CAM-B3LYP run on hexagonal ordered Mg0.75Cd0.25O in P-6m2, at the lattice parameters of Mg3ZnO4 finished: theoretical lowest direct bandgap = 6.473 eV
PBEsol+D3(BJ) run on orthorhombic sulphur dioxide in P212121, +1.5% [001]/[010] shear strain finished: theoretical lowest direct bandgap = 3.153 eV
DFT-r2SCAN run on TlNaCdSnS4 in I-4 finished: theoretical lowest direct bandgap = 2.886 eV
r2SCAN0 run on orthorhombic strontium orthogermanate in Ama2, -1% (010) biaxial strain finished: theoretical lowest direct bandgap = 6.024 eV
DD-r2SCANH run on AgSnGaF6 in P312, at 20 GPa finished: theoretical lowest direct bandgap = 3.905 eV
HSE12s run on monoclinic SnCdAg2S4 in Pm, +1.5% axial strain in the [100] direction finished: theoretical lowest direct bandgap = 0.522 eV
DFT-HSE06 run on trigonal Pb3Mg3Se5Te in P3m1, at the lattice parameters of Mg3Cd3Se5Te finished: theoretical lowest direct bandgap = 1.670 eV
DFT-HSE06 run on tetragonal magnesium germanium nitride in I-42d finished: theoretical lowest direct bandgap = 4.054 eV, hole conductivity effective mass (directional harmonic mean) = 0.580 m0; vs expt.: MgGeN2 (Pna21): band gap 4.28 eV (film, optical transmittance)
AM05 run on tetragonal GaZn2CuTe4 in I-42m, +1.6% (100) biaxial strain finished: theoretical lowest direct bandgap = 0.591 eV
DFT-HSE06 run on α-rhombohedral boron, -0.75% axial strain in the [11-20] direction finished: theoretical lowest direct bandgap = 2.483 eV; vs expt.: B (amorphous): smallest direct gap 1.38 eV (film, from spectral dependence of imaginary permittivity, optical constants)
optB86b-vdW+U run on 15R-ZnS in R3m, -1.5% uniaxial strain along [1-100] finished: theoretical lowest direct bandgap = 2.414 eV; vs expt.: unstrained ZnS (zincblende, F-43m): band gap 3.8 eV (direct)
DFT-HSE06 run on orthorhombic Ca3SiO in Imma, -1.2% axial strain in the [010] direction finished: theoretical lowest direct bandgap = 0.480 eV, strain energy E_s = 1.176 meV per atom, σ (uniaxial, tension positive) = -1.527 GPa; vs expt.: unstrained Ca3SiO (Imma): band gap 0.87 eV (powder, diffuse reflectance)